Simulation summary

## LaRu2Si2 [I4/mmm]
r2SCAN results
spin polarization of the current (negative for minority spin): 0.0 %

## Ca2OsSiI [R3m]
r2SCAN results
net magnetic moment μ: 0.00 Bohr magnetons per atom

## cryolite (sodium aluminum fluoride)
HSE06 results
theoretical bandgap: 9.48 eV

## orthorhombic Sr3Ga2N4 [Pnna, orthorhombic]
r2SCAN results
optical dielectric constant calculated with r2SCAN: 5.54

## NaAl2Ge2 [P-3m1]
isotropic Eliashberg theory in PBEsol results
superconducting critical temperature Tc from the isotropic Eliashberg equations: 1.0 K

## rhombohedral CsSnCl3 (cesium tin trichloride) [R3c, rhombohedral]
HSE06 results
theoretical direct band gap: 3.47 eV
experiment: CsSnCl3 (cubic perovskite, Pm-3m): band gap 2.83 eV (powder, 300 K, UV-visible diffuse reflectance)

## Pd4ZnAl3 [R3]
r2SCAN results
mean atomic volume: 14.4 Å3/atom

## CsCuCd2Te3 [Ama2], compare: mixture
LDA against the same mixture relaxed again results
ΔE_LDA vs. competing-phase mixture: 63 meV/atom

## columbite-type magnesium metavanadate, gap: G0W0
the Bethe-Salpeter equation (on r2SCAN's bands) results
Bethe-Salpeter binding energy Eb of the first singlet exciton: 0.682 eV
E(first bright exciton) − E(S1): 0.000 meV
E(first non-dark singlet) − E(S1): 0.000 meV
total oscillator strength per unit volume of the lowest-energy bright exciton: 0.51 per nm³
f_osc (first bright exciton, optimal polarization): 1.5 per nm³
E(S1) − E(T1): 358.5 meV

## orthorhombic BiSeCl (bismuth selenochloride) [Pnma, orthorhombic]
r2SCAN+rVV10 results
enthalpy of formation: -0.79 eV/atom

## VNiP [Pnma]
r2SCAN results
mean atomic volume: 11.7 Å3/atom

## CaLuON [P4/mmm]
a calculation of effective masses (r2SCAN on HSE06's structure, without spin-orbit coupling) results
hole effective mass in the lightest direction: 0.25 m_e
highest hole effective mass in any crystal direction: 3.08 m_e
energy separation to the next band at the valence band maximum: 0.00 eV
minimum energy separation to the next conduction band for states near the CBM: 2.33 eV
minimum energy spacing between the highest and second-highest valence bands near the band edge: 0.00 eV
magnitude of the exchange splitting of the conduction band edge: 0.00 eV

## orthorhombic La3Si3F2 [Cmcm, orthorhombic]
r2SCAN+rVV10 results
spin polarization of the current (negative for minority spin): 14 %
square root of the Fermi-surface average of v_F²: 3.33 10⁵ m/s
lowest plasma frequency ωp along any direction: 0.50 eV
ρλ product: 48.9 10⁻¹⁶ Ω m²
ρ × λ (best axis): 27.4 10⁻¹⁶ Ω m²
product of bulk resistivity and mean free path along the least favourable axis: 538.1 10⁻¹⁶ Ω m²

## hexagonal Ca3AsN [P63/mmc, hexagonal]
r2SCAN+rVV10 results
enthalpy of formation: -1.22 eV/atom

## rhombohedral RbSiH3 (rubidium silanide) [R3m, rhombohedral]
r2SCAN results
ρ: 1.87 g/cc
ΔE vs. competing phases: 64 meV/atom
E_coh: 2.65 eV/atom

## hexagonal AcH3 (actinium trihydride) [P63/m, hexagonal]
r2SCAN+rVV10 results
enthalpy of formation: -0.56 eV/atom

## Rb2OTe [P31m]
an optimally tuned hybrid (PBE-based) results
SR exact-exchange weight from optimal tuning: 46.1 %
quadratic spread of the Wannier function used to tune the functional: 3.35 Å²

## cubic ScFeCoSn [F-43m, cubic]
r2SCAN results
mean atomic volume: 15.4 Å3/atom

## tetragonal CsPbCl2F [P4/mmm, tetragonal]
r2SCAN results
enthalpy of formation: -2.07 eV/atom

## monoclinic KB2F7 [C2, monoclinic]
r2SCAN+rVV10 results
enthalpy of formation: -3.16 eV/atom

## tetragonal LiThSb2 [P4/nmm, tetragonal]
PBEsol results
resistivity of a square wire of width 8 nm at 300 K: 40.0 micro-ohm cm

## monoclinic InSnSbO6 [Cm, monoclinic]
HSE06 results
enthalpy of formation: -1.49 eV/atom

## tetragonal CsICl4 [I4/mcm, tetragonal]
rev-vdW-DF2 results
enthalpy of formation: -1.01 eV/atom

## orthorhombic ThSbTe2 [Cmcm, orthorhombic], wavelength: 800, thickness: 10
PBEsol, from the optical spectrum results
plasma frequency of the Drude term: 5.00 eV